According to HISS, Tl$_2$MnSiSe$_4$ in No. 121 has an average volume per atom of 27 Å^3/atom.
According to r²SCAN, CsTaBr3 in P63/mmc has an average volume per atom of 32 Å^3/atom.
According to rev-vdW-DF2, Sn3Br2I4 in P-3m1 has an average volume per atom of 39 Å^3/atom.
According to GGA-PBEsol, NiRh2Al3 in P-3m1 has an average volume per atom of 13 Å^3/atom.
At the MACE-MPA-0 (machine-learned potential) level, BaLaMn2S5 in P4/mmm (+0.75% biaxial strain in the (001) plane) shows an average volume per atom of 23 Å^3/atom.
At the PET-OMat-S (machine-learned potential) level, ordered MnAl$_{2.5}$Ga$_{0.5}$ in No. 55 (remark: not the ground state) shows an average volume per atom of 15 Å^3/atom.
At the GGA-PBEsol level, PdCu2Te6 in P-31m shows an average volume per atom of 23 Å^3/atom.
According to WC, SrP in Fm-3m has an average volume per atom of 29 Å^3/atom. As measured, SrP (P-62m) has a volume of 28.14 Å³/atom (diffraction).